cubic RhPd₇ intermetallic [Fm-3m, cubic], manganese at the rhodium position (Mn_Rh), 1/4 substitution by r2SCAN meta-GGA (remark: doubtful: it includes the strain energy of another functional's geometry) -> substitution energy E_sub -2.05 eV
α-cristobalite GeO₂ [P4₁2₁2, tetragonal] by HSE06+BSE -> binding energy of the first direct exciton 1.002 eV, index of refraction n at a wavelength of 589 nm accounting for electron-hole attraction 1.730; vs observed: GeO2 (quartz, P3121): refractive index 1.735
Co6Cu [C2/m] by MEAM (force field) -> polycrystalline shear modulus in the Voigt-Reuss-Hill approximation 80.55 GPa, aggregate Young's modulus Y (VRH) 211.8 GPa, ν_H 0.314, polycrystalline P-wave velocity 5.813 km s⁻¹, transverse acoustic velocity v_T in polycrystalline form 3.025 km s⁻¹, elastic Debye temperature θ_D 449.9 K
(110)-oriented tetragonal ordered Mg₀.₅Hg₀.₅Te surface [I-42d, tetragonal], 13.7-Å-thick slab by HISS -> electron affinity χ 3.76 eV
orthorhombic Mg₂InSbN₄ [Pmn2₁, orthorhombic], sodium at the magnesium position (Na_Mg), 1/16 substitution by HSE06 hybrid DFT -> computed energy separation between the highest filled and lowest empty states 1.231 eV, net spin magnetization integrated over the cell 1 μ_B, maximum local spin moment 0.689 μ_B
tetragonal lead tin sulfide (Pb₄SnS₅) [I4/m, tetragonal], (110) facet, 6.6-Å-thick slab by HSE06 hybrid DFT -> computed band gap E_g 1.47 eV; vs observed: bulk Pb0.8Sn0.2S (alloy, Pnma): band gap 1.22 eV (295 K, diffuse reflectance)
tetragonal LuZnSn₂ intermetallic [P4/nmm, tetragonal], (100) facet, 6.4-Å-thick slab by r2SCAN meta-GGA -> electronic DOS in a window of about ±0.2 eV centered on the Fermi energy 0.592 states/eV per atom
Ta2Se [P4/nmm] by r2SCAN+D3(BJ)-ATM -> electronic DOS in a window of about ±0.4 eV centered on the Fermi energy 0.557 states/eV per atom
Mg3Pd4Al2 [P-3m1], neutral Mg vacancy (8-fold site), 36-atom cell by AM05 -> electronic DOS in a window of about ±0.4 eV centered on the Fermi energy 0.393 states/eV per atom
(110)-oriented monoclinic Co₂P₂O₇ surface [C2/m, monoclinic], 15.0-Å-thick slab by DFT (PBEsol) (remark: doubtful: the cell isn't fully relaxed) -> net magnetic moment μ 0.55 μB/atom
rock-salt ZrN, lithium at the zirconium position (Li_Zr), 12.5% Li-doped by HSE06 hybrid DFT -> electronic DOS in a window of about ±0.4 eV centered on the Fermi energy 0.210 states/eV per atom
Ta2VMoC2 [P3m1], Zr substituting for V, 1 in 4 by r2SCAN+rVV10 (remark: doubtful: it includes the strain energy of another functional's geometry) -> substitution energy E_sub 0.03 eV
monoclinic SrFeO₂Cl [C2/m, monoclinic], neutral iron vacancy defect (v_Fe), 30-atom supercell, referenced to the pure elements by DFT (PBEsol) (remark: not the ground state) -> E_form 1.68 eV
(100)-oriented orthorhombic Y₃GeC surface [Cmcm, orthorhombic], 3.7-Å-thick slab by HSE06 hybrid DFT -> electronic DOS in a window of about ±0.4 eV centered on the Fermi energy 0.667 states/eV per atom
triclinic magnesium vanadium oxide (MgV₄O₁₀) [P-1, triclinic] by r2SCAN meta-GGA -> a 4.943 Å, b lattice parameter 5.260 Å, c-axis length 7.758 Å
monoclinic tungsten molybdenum carbide (W₄Mo₂C₃) [Cm, monoclinic], (010) facet, 9.0-Å-thick slab by MACE-MPA-0 (machine-learned potential) -> surface formation energy 3.32 J m-2
monoclinic RhTeBr [C2/m, monoclinic], 2D sheet, number of layers: 2 by DFT-LDA -> electron affinity χ 4.68 eV
rhombohedral BaSrIrGa intermetallic [R3m, rhombohedral], (11-20) facet, 8.7-Å-thick slab by MS1 -> vacuum work function 2.64 eV
trigonal MnS₂O₆F₂ [P-3, trigonal], 2D sheet, number of layers: 2 by rVV10 -> electron affinity χ 3.76 eV
monoclinic Sn₂Ge₉Si [Cm, monoclinic], antimony at the tin position (Sb_Sn) (next to 4 Ge), 1/4 substitution by HSE06 hybrid DFT -> substitution energy E_sub 0.70 eV
monoclinic W₂Pt₄Ni₃ intermetallic [C2/m, monoclinic] by DFT (PBEsol) -> electronic DOS in a window of about ±0.2 eV centered on the Fermi energy 0.465 states/eV per atom, polycrystalline shear modulus in the Voigt-Reuss-Hill approximation 124.1 GPa, aggregate Young's modulus Y (VRH) 326.2 GPa, ν_H 0.315, polycrystalline P-wave velocity 5.041 km s⁻¹, transverse acoustic velocity v_T in polycrystalline form 2.621 km s⁻¹
hexagonal magnesium zirconium selenide (MgZrSe₂) [P6₃/mmc, hexagonal], (11-20) facet, 9.3-Å-thick slab by HISS -> ionisation energy 3.70 eV
orthorhombic GaSI [Pmn2₁, orthorhombic], neutral sulfur vacancy defect (v_S), 36-atom host supercell by M06-SX -> computed energy separation between the highest filled and lowest empty states 0.962 eV
tetragonal potassium silver selenide (KAgSe) [P4/nmm, tetragonal], (100) facet, 17.8-Å-thick slab by r2SCAN meta-GGA -> ionisation energy 3.68 eV